First-principles data

crystal, symmetry, case, method, remark, theoretical band gap [eV], experimental value
SiGe2N4, "P21/m, no. 11", (001) plane strained biaxially by +1%, PBEsol, -, 2.62, -
In8GeSiO16, "P-1, no. 2", under 6 GPa pressure, HSE06@PBE, -, 2.88, -
indium gallium phosphide In3GaP4, "Cm, no. 8", constrained to the In3GaAs4 lattice, r2SCAN, -, 0.49, "In0.75Ga0.25P (P63mc): band gap 1.6 eV (nanostructure, 10 K, photoluminescence assigned to band-to-band emission)"
zirconium orthosilicate, "I41/amd, no. 141", "uniaxial strain ∥ [110]: -4.5%, transverse dimensions constant", PBE0@PBE, -, 7.65, "unstrained ZrSiO4 (body-centred tetragonal, I41/amd): band gap 6.5 eV (approximate experimental value)"
Al3PAsSb, P3m1, on the lattice of Ga3PAsSb, r2SCAN0, -, 1.94, -
Sc2TaAsN4, P-6m2, on the lattice of Sc2TaSbN4, PW91, -, 0.00, -
In2SeS, Pm, "-3% uniaxial strain along [100], other dimensions held", PBEsol+D3(BJ), -, 0.62, -
lanthanum gold antimonide LaAuSb2, "P4/nmm, no. 129", -, PBEsol, -, 0.00, "band gap 0 eV (a metal, no gap)"
Tl4Ga4S3Se5, "P3m1, no. 156", "(0001) biaxial strain, ε∥ = +2%, ε⊥ = 0", r2SCAN+D3(BJ), doubtful: the gap is so narrow that the bands may be crossed or inverted, 0.12, -
silver tin arsenide AgSnAs, "P42/mmc, no. 131", constrained to the AgPbAs lattice, HSE06, -, 0.00, -
Hf3ZrO8, Amm2, -, HSE06@PBE, -, 6.38, -
Li2SrNb2O7, I4/mmm, "+2% biaxial strain in the (001) plane, other dimensions held", HSE06@PBE, -, 3.50, -
h-boron nitride, "P63/mmc, no. 194", -, HSE06@PBE, -, 4.81, "band gap 6.4 eV (hexagonal, approximate)"
tin antimonide, "P4/mmm, no. 123", -, WC, -, 0.00, "SnSb (phase not stated): band gap 0 eV (a metal, no gap)"
GeSi4, "R-3m, no. 166", -, HSE06, -, 1.11, "Si0.8Ge0.2 (alloy, amorphous): optical gap 1.62 eV (film, hydrogenated (a-Si1-xGex:H), glow discharge)"
InGaAl2P4, R3m, +0.75% biaxial strain in the (10-10) plane, r2SCAN, -, 1.44, -